DFT results

* tetragonal dimolybdenum nitride: OFR2 ΔEf -0.4 eV/atom [experimental value: formation enthalpy = -81.9 kJ/mol (at 298 K, by combustion calorimetry)]
* TmAu2 (I4/mmm): r2SCAN+D3 ΔEf -1.0 eV/atom
* benitoite-type BaTiSi3O9: optB86b-vdW ΔEf -3.1 eV/atom
* orthorhombic Ba2SiO4 (Pnma): revPBE+D3 ΔEf -3.0 eV/atom [experimental value: formation enthalpy = -2272.3 kJ/mol (orthorhombic, 298 K)]
* CaC2-type potassium superoxide: r2SCAN ΔEf -0.9 eV/atom [experimental value: formation enthalpy = -283 kJ/mol (298 K)]
* Ca4LaO(BO3)3 (Cm): optB86b-vdW ΔEf -3.2 eV/atom
* chalcopyrite CdSnAs2 (I-42d): PBE+D3 ΔEf -0.1 eV/atom [experimental value: formation enthalpy = -60.7 kJ/mol, or -0.157 eV/atom]
* A15 trivanadium silicide: revPBE+D3 ΔEf -0.6 eV/atom [experimental value: formation enthalpy = -37 kcal/mol, or -0.401 eV/atom (A15, 298 K)]
* Pd2Al (Pnma): PBE+D3 ΔEf -0.8 eV/atom
* α-tin selenide (Pnma): r2SCANh ΔEf -0.5 eV/atom [experimental value: formation enthalpy = -88.6 kJ/mol]
* rock-salt vanadium nitride (Fm-3m): PBE+D3 ΔEf -1.1 eV/atom [experimental value: formation enthalpy = -217.3 kJ/mol (B1)]
* FeSb2O4 (P4_2/mbc): rev-vdW-DF2 ΔEf -1.3 eV/atom
* Heusler Ni2HfAl (Fm-3m): B3LYP ΔEf -0.7 eV/atom [experimental value: formation enthalpy = -232.8 kJ/mol (high-temperature direct synthesis calorimetry)]
* beta-cadmium diphosphide (P4_32_12): B3LYP ΔEf -0.2 eV/atom
* LiSrAl3N4 (strontium lithium nitridoaluminate) (P-1): LDA ΔEf -1.5 eV/atom
* seligmannite (PbCuAsS3): PBEsol ΔEf -0.3 eV/atom
* chalcopyrite cadmium silicon arsenide: OFR2 ΔEf -0.2 eV/atom [experimental value: formation enthalpy = -74.5 kJ/mol]
* FeGa3 (P42/mnm): BEEF-vdW ΔEf -0.2 eV/atom [experimental value: formation enthalpy = -99.2 kJ/mol (powder, 298 K, direct synthesis calorimetry)]
* ZrSi2 (Cmcm): vdW-DF-cx ΔEf -0.7 eV/atom [experimental value: formation enthalpy = -159.4 kJ/mol (orthorhombic, 298 K)]
* LiYbW2O8 (P2/c): PBE0 ΔEf -2.5 eV/atom
* stannite copper zinc germanium selenide (I-42m): revPBE ΔEf -0.3 eV/atom
* HoAu3 (Pmmn): BLYP ΔEf -0.8 eV/atom
* ThMn12-type titanium beryllide: HSE06 ΔEf -0.1 eV/atom
* rhombohedral perovskite cesium germanium chloride: r2SCAN-L ΔEf -1.5 eV/atom